Computed values

In experiments on Fe3Ge (P63/mmc), the ordered moment is 2 μB (hexagonal kagome, Mn3Sn type, for Fe).
Task: estimate the WC result for D019 Fe3Ge.
Answer: mean density of states in a window of roughly ±0.2 eV centred on EF 0.703 states/eV per atom, spin polarisation near the Fermi level -24.76 % and largest local magnetic moment (spin contribution) 2.098 μB